{"compound": "Re2S3Se", "space_group": "P-1", "system": "isolated sheet, layer count 1", "method": "r2SCAN+D3(BJ)", "ionization energy [eV]": 5.87}
{"compound": "NaBi2NbO6", "space_group": "P21/c", "system": "(010) surface, 6.0 Å film", "method": "r2SCAN meta-GGA", "ionization energy [eV]": 6.17}
{"compound": "Ga4Se3S", "space_group": "Cm", "system": "isolated sheet, 2 layers thick", "method": "rev-vdW-DF2", "remark": "doubtful", "ionization energy [eV]": 5.84}
{"compound": "NpCl3", "space_group": "P6_3/m", "system": "(0001) surface plane, thickness t = 10.5 Å", "method": "HSEsol", "ionization energy [eV]": 5.78}
{"compound": "Bi2SeO6", "space_group": "Ccce", "system": "(110) surface plane, thickness t = 10.7 Å", "method": "HSE06 hybrid DFT", "ionization energy [eV]": 7.43}
{"compound": "Zn3BeS4", "space_group": "I-42m", "system": "(100) surface plane, thickness t = 7.8 Å", "method": "HSE06 hybrid DFT", "ionization energy [eV]": 6.96}
{"compound": "orthorhombic GeS", "system": "isolated sheet, 2 layers thick", "method": "DFT-LDA", "ionization energy [eV]": 5.05, "experiment": "GeS (orthorhombic (GeS-type, Pnma)): ionisation energy = 5.7 eV (photoemission)"}
{"compound": "HgCd2O3", "space_group": "R-3m", "system": "(11-20) surface plane, thickness t = 3.4 Å", "method": "HISS+SOC", "ionization energy [eV]": 6.74}
{"compound": "Ga2TeS", "system": "zinc on the gallium site (next to 1 Ga, 1 S and 2 Te) in a sheet, substitution level 1/16", "method": "GAM", "remark": "doubtful", "ionization energy [eV]": 5.23}
{"compound": "ScNbO4", "space_group": "C2/m", "system": "(110) surface, 7.4 Å film", "method": "r2SCAN meta-GGA", "ionization energy [eV]": 7.30}
{"compound": "BeK4P2", "space_group": "R-3m", "system": "(11-20) surface plane, thickness t = 8.3 Å", "method": "HSEsol", "ionization energy [eV]": 2.90}
{"compound": "scheelite-type VScO4", "space_group": "I4_1/a", "system": "(001) surface plane, thickness t = 13.2 Å", "method": "mTASK", "ionization energy [eV]": 8.06}
{"compound": "AgHS", "space_group": "Aem2", "system": "isolated sheet, layer count 1", "method": "r2SCAN+D3(BJ)", "ionization energy [eV]": 5.56}
{"compound": "AgP3O8", "space_group": "C2/m", "system": "(110) surface plane, thickness t = 12.3 Å", "method": "mBEEF", "ionization energy [eV]": 6.82}
{"compound": "VMo2O6", "space_group": "P4_2/mnm", "system": "(001) surface plane, thickness t = 4.2 Å", "method": "BEEF-vdW", "ionization energy [eV]": 5.23}
{"compound": "CrPO5", "system": "isolated sheet", "method": "r2SCAN+rVV10", "ionization energy [eV]": 7.64}
{"compound": "Zn3CdTe4", "space_group": "R3m", "system": "(11-20) surface plane, thickness t = 6.5 Å", "method": "GGA-PBEsol", "ionization energy [eV]": 5.23}
{"compound": "MgSiPAs", "space_group": "Cc", "system": "(010) surface plane, thickness t = 4.1 Å", "method": "DFT-LDA", "ionization energy [eV]": 5.70}
{"compound": "InSbSSe2", "system": "isolated sheet", "method": "HSE12", "remark": "doubtful", "ionization energy [eV]": 5.93}
{"compound": "Zr3S2Se3Te", "space_group": "Cm", "system": "isolated sheet, layer count 1", "method": "rVV10", "ionization energy [eV]": 5.26}
{"compound": "AgRbO2", "space_group": "C2/c", "system": "(100) surface plane, thickness t = 16.3 Å", "method": "vdW-DF-C09", "ionization energy [eV]": 4.80}
{"compound": "CaMnOS", "space_group": "Cmc21", "system": "(100) surface, 9.4 Å film", "method": "r2SCAN meta-GGA", "remark": "not the ground state", "ionization energy [eV]": 3.81}
{"compound": "o-SiP2", "space_group": "Pnma", "system": "isolated sheet, layer count 1", "method": "rVV10", "ionization energy [eV]": 5.78}
{"compound": "PtSnHfSe6", "space_group": "Cm", "system": "isolated sheet, layer count 1", "method": "DFT-LDA", "ionization energy [eV]": 5.80}